DFT results

magnesium germanium nitride (MgGeN2) (space group R3m), biaxial ε∥ = -2%, (0001) plane
functional: PBEsol
calculated smallest direct gap: 0.258 eV
experiment: MgGeN2 (Pna21): band gap = 4.28 eV (film, optical transmittance)

ordered Sn0.5Si0.5O2 (space group C2)
functional: WC
calculated smallest direct gap: 3.025 eV

CsPbFBr2 (space group P4/mmm), uniaxial strain ε = -2.25% along [110]
functional: PBE
calculated smallest direct gap: 1.894 eV

RbKCd2F6 (space group Fm-3m)
functional: r2SCAN
calculated smallest direct gap: 3.846 eV

ordered Zr0.5Hf0.5O2 (space group Pmmn)
functional: revTPSS
calculated smallest direct gap: 4.364 eV

hexagonal YAlO3 (space group P63/mmc), -2.4% uniaxial strain along [1-100]
functional: HSE06@PBE
calculated smallest direct gap: 5.813 eV

CdPSe3 (space group R-3), +2% biaxial strain in the (0001) plane
functional: r²SCAN+D3(BJ)
calculated smallest direct gap: 1.772 eV

Al4Te2SeS (space group P3m1)
functional: HSE06@PBE
calculated smallest direct gap: 2.131 eV

Ag3AsSe3 (space group R3c), biaxial ε∥ = -1%, (0001) plane
functional: HSE06@PBE
calculated smallest direct gap: 2.027 eV

SrMgF4 (space group P4/mmm)
functional: HSE06@PBE
calculated smallest direct gap: 7.958 eV

GaP, sheet
functional: HSE03
calculated smallest direct gap: 2.835 eV

SiCO4 (space group Cmmm)
functional: PBE+D3(BJ)
calculated smallest direct gap: 2.249 eV

BaSrZr2O6 (space group P4/mmm), applied [100]–[001] shear of +5.4%
functional: r2SCAN
calculated smallest direct gap: 3.634 eV

ordered In0.25Al0.75N (space group P3m1)
functional: PBE0@PBE
calculated smallest direct gap: 3.261 eV

ZrTi3S8, sheet
functional: HSE06
calculated smallest direct gap: 1.014 eV

ordered Sn0.375Si0.125Ge0.5 (space group P3m1), biaxial ε∥ = -2.4%, (11-20) plane
functional: PBE0
remark: doubtful: the step to a band edge, which was taken from another method's bands, may not hold here
calculated smallest direct gap: 0.947 eV

Ga2AlP3 (space group Cmc21), biaxial ε∥ = +0.8%, (100) plane
functional: revPBE
calculated smallest direct gap: 1.768 eV

ordered Mg0.5Cd0.5Te (space group P-4m2), -2.4% [001] uniaxial strain, lateral dimensions fixed
functional: GLLB-SC
calculated smallest direct gap: 2.601 eV

In3GaSe3S (space group P3m1), +1% biaxial strain in the (0001) plane
functional: r²SCAN+D3(BJ)
calculated smallest direct gap: 0.776 eV

silver metaphosphate (AgPO3) (space group R3m)
functional: HSE06@PBE
calculated smallest direct gap: 3.440 eV

PbZrO2Br2 (space group P4mm)
functional: HSE06@PBE
calculated smallest direct gap: 4.050 eV

ordered WSe1.5Te0.5 (space group P3m1), pressurized to 4 GPa
functional: GW (G0W0@PBEsol)
calculated smallest direct gap: 1.604 eV

rock-salt lithium hydride, applied [110]–[001] shear of +3.6%
functional: GW (G0W0@PBE)
calculated smallest direct gap: 4.829 eV

NaAg2PS4 (space group I-42m), -1.2% uniaxial strain along [001]
functional: LDA
calculated smallest direct gap: 1.910 eV

ZrSi5C4Ge2 (space group R3)
functional: r2SCAN
calculated smallest direct gap: 1.054 eV

lithium niobate (LiNbO3) (space group C2/m), uniaxial strain ε = -0.8% along [010]
functional: HSE06@PBE
calculated smallest direct gap: 5.658 eV
experiment: unstrained LiNbO3 (R3c): smallest direct gap = 4.3 eV (single crystal, 298 K, direct transition)

ScInGaN3 (space group P3m1), -1.6% biaxial strain in the (10-10) plane
functional: HSE06
calculated smallest direct gap: 3.110 eV

GeSi2O6 (space group C222)
functional: LDA
calculated smallest direct gap: 4.268 eV

Hf4S7Se (space group P3m1), -2.25% biaxial strain in the (0001) plane, other dimensions held
functional: r²SCAN+rVV10
calculated smallest direct gap: 1.103 eV

C (space group Fd-3m)
functional: LDA
calculated smallest direct gap: 5.576 eV
experiment: smallest direct gap = 7.3 eV (ultraviolet reflectance with Kramers-Kronig analysis)

LuAP (LuAlO3) (space group C2/m)
functional: HSE06@PBE
calculated smallest direct gap: 6.056 eV

Mg6CdZnSe8 (space group C2/m)
functional: PW91
calculated smallest direct gap: 0.628 eV